According to SCAN, Ag$_2$Pb (#225) (remark: doubtful) has a D(E) averaged from about 0.2 eV below to about 0.2 eV above E$_F$ of 0.389 states/eV per atom.

According to PET-MAD-S 1.6 (machine-learned potential), hexagonal WN (#187) (biaxially strained by -1% in the (0001) plane) has a mean atomic volume of 10 Å³ per atom. In the lab, unstrained WN (P-6m2) shows a volume of 10.23 Å³/atom (diffraction).

At the DFT-PBEsol level, Cu$_3$GaN (#221) (at 10 gigapascals) shows a mean atomic volume of 11 Å³ per atom.

At the optB88-vdW level, AuSbS$_2$ (#12) (at 1 gigapascals) shows a density of states at the Fermi level of 0.228 states/eV per atom and an average v$_F$ of 8.010 10⁵ m/s.

According to MACE-MPA-0 (machine-learned potential), CaTiO$_3$ (#160) (remark: without LO-TO splitting) has a highest Γ-point phonon frequency of 614 cm-1.

At the DFT-PBEsol level, rock-salt TiC (Fm-3m) (+1% uniaxial strain along [001]) shows a mean atomic volume of 10 Å³ per atom. Experimentally, unstrained TiC (Fm-3m) has a volume of 10.13 Å³/atom (diffraction).

According to DFT-PBE, PdAuSn8 (C222) (+1.5% biaxial strain in the (001) plane, other dimensions held) (remark: doubtful) has a D(E) averaged from about 0.2 eV below to about 0.2 eV above E$_F$ of 0.442 states/eV per atom.

At the DFT (r2SCAN) level, ordered Ba$_{0.5}$Sr$_{0.5}$HfO$_3$ (#44) (+2.25% [100]/[010] shear strain) shows an E$_{strain}$ of 1.949 meV atom⁻¹ and a tangential stress of 2.125 GPa.